DFT results

We ran r2SCAN on NaCoGeO₄ (No. 36) and found that its theoretical band-gap energy is 1.02 eV.
We ran r2SCAN on Sr2Ni2O5 (Pbam) and found that its formation energy per atom is -1.96 eV/atom.
We ran PBE on titanium dioxide (No. 164) and found that its cell volume per atom is 14.4 Å3/atom. In experiments on TiO2 (P42/mnm), the volume is 10.39 Å³/atom (300 K, diffraction).
When Gd₂PBr₂ (No. 156) is calculated with r²SCAN+rVV10, the magnetization M is 0.10 μB per atom.
We ran the learned potential PET-MAD, at its own relaxed structure and not DFT's on Li2In3 (P4/m) and found that its volume of the structure optimised with an ML potential alone is 21.02 Å3/atom, its MLIP formation energy of the MLIP-relaxed structure is -0.277 eV/atom and its energy above the convex hull after relaxation with a machine-learned potential alone is 22 meV atom⁻¹.
When yttrium chromate(V) (No. 141) is calculated with r²SCAN+U+rVV10, the formation energy per atom is -2.77 eV/atom.
When PrPdSn (No. 189) is calculated with PBE, the calculated density is 8.51 g/cm³, the decomposition energy ΔE_d (compound minus competing phases) is -85 meV atom⁻¹ and the DOS at the Fermi level is 0.36 per eV per atom.
When HfTaSi (No. 62) is calculated with r2SCAN, the cell volume per atom is 17.5 Å3/atom.
We ran r2SCAN on K2CdSn (Cmcm) and found that its theoretical band-gap energy is 0.17 eV.
When CuGa₅Te₈ (No. 111) is calculated with r²SCAN+rVV10, the cell volume per atom is 29.7 Å3/atom.
When Mg₂SiS₄ (No. 148) (no spin) is calculated with r²SCANh, the formation energy per atom is -1.22 eV/atom.
We ran HSE06 on NaLi3(NH2)4 (I-4) and found that its formation energy per atom is -0.50 eV/atom.